First-principles data

Compound  Space group  Case  Functional  Result  lab value
Ba3TeF4  P4/mmm, #123  -  r²SCAN+rVV10  magnetization M 0.00 μB per atom  -
Lu2Ni6Zn11  R-3m, #166  NSP calculation  r2SCAN  mean atomic volume 13.8 A^3/atom  -
BeB2O4  I-4, #82  -  PBE  magnetization M 0.00 μB per atom  -
RbYV2O6  P4/mmm, #123  -  r²SCAN+U  magnetization M 0.00 μB per atom  -
RuIr3  I4/mmm, #139  -  r2SCAN  mean atomic volume 14.0 A^3/atom  -
Mn2I3F  C2, #5  -  r²SCAN+U+rVV10  magnetization M 0.00 μB per atom  -
Sc2NiC2  Cmcm, #63  -  r2SCAN  mean atomic volume 12.2 A^3/atom  -
Ti3ZnGa2Al4  Cmmm, #65  -  r2SCAN  mean atomic volume 15.3 A^3/atom  -
Fe3Be2Ge  P6/mmm, #191  -  r2SCAN  ρ_calc 5.62 g/cm3; atomisation energy per atom 4.02 eV per atom; DOS at the Fermi level 0.407 per eV per atom  -
PrRuSi  P4/nmm  -  PBE  mean atomic volume 21.1 A^3/atom  volume = 20.15 Å³/atom (diffraction)
SrAcCo2O6  P4/mmm  -  r2SCAN  calculated electronic band gap 0.00 eV  -
RbCo2F6  P42/mmc  -  r²SCAN+U  ΔHf -2.42 eV per atom  -
KCaPdSb  Pnma, #62  -  r2SCAN  mean atomic volume 28.4 A^3/atom  -
MgPt(CN)2  Amm2, #38  -  r2SCAN  magnetization M 0.00 μB per atom  -
Li3Mn2NiP3  P4/nmm, #129  -  r2SCAN  mean atomic volume 15.4 A^3/atom  -
KCuF4  I4/mcm, #140  -  HSE06  ΔHf -2.02 eV per atom  -
HfIrGe  P31m, #157  -  r2SCAN  mean atomic volume 16.4 A^3/atom  -
Cu5Fe2Cr3O10  C2/m, #12  -  r²SCAN+U  mean atomic volume 11.1 A^3/atom  -
Ba2LaTaO6  Fm-3m  -  r2SCAN  rigidity modulus 49 GPa; modulus of elasticity in tension 132 GPa  -
CuMgO2  Pmma, #51  -  r2SCAN  mean atomic volume 9.4 A^3/atom  -
HgPdSe2  C2/m, #12  -  r2SCAN  ε∞ 13.09  -
Co(ClO4)2  R-3  -  r²SCAN+rVV10  ΔHf -0.20 eV per atom  -
Fe4F13  C2, #5  -  r²SCAN+U  largest atom-resolved magnetic moment 4.07 μ_B; saturation magnetisation μ_0M_s 0.05 T; energy of the lowest non-ferromagnetic order relative to the ferromagnetic state -158.9 meV per magnetic atom  -
sulfur dibromide  R-3, #148  -  r²SCAN+D4  ρ_calc 3.44 g/cm3; energy relative to the most stable decomposition products 92 meV atom⁻¹  -
NaAgBr4  P2_1/c, #14  -  HSEsol  mean atomic volume 29.9 A^3/atom  -
SrSn2P2  P63/mmc  -  HSE06  calculated electronic band gap 1.04 eV  -
TbCu3Ge4  R-3m, #166  -  the learned potential PET-OMat, at its own relaxed structure and not DFT's  volume V from ML-potential-only geometry optimization 17.39 A^3/atom; ΔEf (MLIP-only relaxation) -0.112 eV per atom; energy relative to competing phases after MLIP-only relaxation 210 meV atom⁻¹  -
ScTiNbB6  P-6m2  -  r2SCAN  magnetization M 0.00 μB per atom  -
LaTiRuO6  P4_2/m, #84  -  r2SCAN  ΔHf -2.57 eV per atom  -
Ba3Th2O7  I4/mmm, #139  -  HSE06  magnetization M 0.00 μB per atom  -
Ag2CuF4  Cmce, #64  -  r2SCAN  largest atom-resolved magnetic moment 0.73 μ_B; saturation magnetisation μ_0M_s 0.00 T; energy of the lowest non-ferromagnetic order relative to the ferromagnetic state -67 meV per magnetic atom  -
KCuSe  R3m, #160  -  r2SCAN  ρ_calc 3.91 g/cm3; energy relative to the most stable decomposition products 103 meV atom⁻¹; atomisation energy per atom 3.14 eV per atom  -